Simulation summary

With PW91, we obtain for rhombohedral PbSnPBi [No. 160] (4 GPa) a theoretical band gap of 0.00 eV.
With r2SCANh, we obtain for WMoSe4 [P-6m2] a theoretical minimum vertical band gap of 1.938 eV. Experiment gives WMoSe4 (alloy, P63/mmc) a smallest direct gap of 1.6 eV (80 K, reflectance).
With r2SCAN+D3(BJ), we obtain for HfZrSe3Te [P3m1] (+1% biaxial strain in the (0001) plane) a DOS within ~0.2 eV of EF of 0.109 states/eV per atom, an energy difference ΔE with respect to the unstrained lattice of 1.971 meV/atom and a mean in-plane normal stress in the tension-positive convention of 1.194 GPa.
With PET-OMat-S (machine-learned potential), we obtain for tetragonal In3P2As [No. 119] a heat of formation of -0.23 eV atom⁻¹.
Calculations on trigonal Co6MgSi4Ge2 [No. 156] (-1% (0001) biaxial strain) with DFT-r2SCAN yield a DOS within ~0.4 eV of EF of 0.426 states/eV per atom, an energy difference ΔE with respect to the unstrained lattice of 3.086 meV/atom and a mean in-plane normal stress in the tension-positive convention of -4.176 GPa.
Calculations on akimotoite (MgSiO3) with DFT (LDA) yield a theoretical minimum vertical band gap of 6.537 eV. In experiments on MgSiO3 (enstatite, Pbca), the band gap is 8.8 eV (300 K, normal-incidence specular reflectance).
Calculations on hexagonal V3Ga3N8 [No. 174] with DFT-PBEsol yield a heat of formation of -0.53 eV atom⁻¹.
Calculations on monoclinic TaCe2PO8 [No. 8] with DFT-PBE yield a cell volume per atom of 12.5 Å^3/atom.
With DFT (LDA), we obtain for rhombohedral ordered PbS0.25Se0.25Te0.5 [No. 160] (+3% (0001) biaxial strain) a strain perpendicular to the (0001) plane of -3.425 %.
Calculations on hexagonal Cu6MoNb [No. 187] with PET-MAD-S 1.6 (machine-learned potential) yield a heat of formation of 0.25 eV atom⁻¹.
With DFT-PBEsol, we obtain for cubic ordered Hf0.25Ti0.75N [No. 221] a unit cell dimension a of 4.298 Å, a ρ_calc of 7.911 g cm⁻³ and an average nearest-neighbor distance of 2.149 Å.
With rev-vdW-DF2, we obtain for CdSiNCl [P3m1] a ρ_calc of 4.378 g cm⁻³, an average nearest-neighbor distance of 2.101 Å, a unit cell dimension a of 3.156 Å, a unit-cell parameter c of 16.70 Å and an avg. 1NN shell distance (N site) of 1.996 Å.
Calculations on rhombohedral ordered NaCl0.8Br0.2 [No. 166] (+1.2% (0001) biaxial strain) with DFT-PBEsol yield a cell volume per atom of 23.0 Å^3/atom.
Calculations on tetragonal TiSrO3 [No. 140] with DFT-PBE yield a theoretical minimum vertical band gap of 1.881 eV. In experiments on it, the band gap is 3.26 eV (perovskite, single crystal, 3 K, optical absorption).
With vdW-DF-cx, we obtain for cubic BiCdLi [No. 216] (remark: doubtful: the differences between the cells may be largely numerical noise or rounding) an arithmetic mean of the Voigt and Reuss shear moduli of 12.66 GPa, a Hill-averaged Young's modulus of 34.01 GPa, a C11 of 47.97 GPa, a C12 of 30.29 GPa and a C44 of 16.10 GPa.
With DFT-r2SCAN, we obtain for hcp Ru [No. 194] (remark: without LO-TO splitting) a highest-frequency Γ mode without LO–TO splitting of 260 cm⁻¹.